Calculated properties

(11-20)-oriented rhombohedral ordered Ga0.2Al0.8As0.6Sb0.4 surface in R3m, film 4.2 angstroms in thickness / HSE06 hybrid DFT / computed lowest direct bandgap 2.497 eV
(100)-oriented orthorhombic InNi2Sb surface in Pmn2_1, film 3.8 angstroms in thickness / MACE-MPA-0 (machine-learned potential) / surface energy per unit area 0.74 J/m²
B2 AlCo / optB88-vdW (remark: doubtful: the cell and its end members may not have kept one structure) / ΔH_mix from the Fm-3m end members Al and Co -638.4 meV/atom
(100)-oriented orthorhombic Ge2MoSi4W2 surface in Fmm2, film 4.6 angstroms in thickness / r²SCAN+SOC / near-Fermi-level density of states (DOS, window half-width ≈ 0.2 eV) 0.532 states/eV per atom
tetragonal GeSeTh in I4/mmm / DFT (PBEsol) / C33 154.1 GPa / C44 55.62 GPa / ν (Hill average) 0.260
cubic aluminium antimonide in F-43m / HSE06 hybrid DFT / computed widest gap in the density of states around EF 1.894 eV / computed HOMO-LUMO gap 1.894 eV; vs observed: band gap 1.6 eV
β-tin Si in I41/amd, neutral O interstitial, 32-atom cell / DFT-LDA (remark: doubtful: the k-mesh, or the interpolation on it, may be too coarse) / near-Fermi-level density of states (DOS, window half-width ≈ 0.4 eV) 0.371 states/eV per atom
orthorhombic iridium(IV) oxide in Cmmm, neutral iridium vacancy (site 2 of 2), 24-atom supercell at +1% equibiaxial strain parallel to (110), O-rich growth conditions / DFT (PBE) (remark: doubtful: it includes the strain energy of another functional's geometry) / energy of formation 0.84 eV